Computed values

FeNbS4 (space group P-6m2)
functional: rVV10
V/N: 18.4 Å3/atom

Nb2N2O (space group I4/mmm), at 4.5 GPa
functional: PET-OMAD-S (machine-learned potential)
V/N: 15.2 Å3/atom

Si4Ge3C (space group P-43m), +3% biaxial strain in the (001) plane
functional: r²SCAN
V/N: 18.7 Å3/atom

BaSrTi2O6 (space group Amm2)
functional: RPBE
V/N: 13.4 Å3/atom

monoclinic NiP2 (space group C2/c)
functional: r²SCAN
V/N: 14.7 Å3/atom
experiment: volume = 14.50 Å³/atom (diffraction)

VMoN2 (space group P-3m1)
functional: r²SCAN
V/N: 9.3 Å3/atom

InSb
functional: r²SCAN
V/N: 35.2 Å3/atom
experiment: volume = 33.85 Å³/atom (diffraction)

Sr2HfNbO6 (space group P4/m)
functional: PBEsol
V/N: 13.2 Å3/atom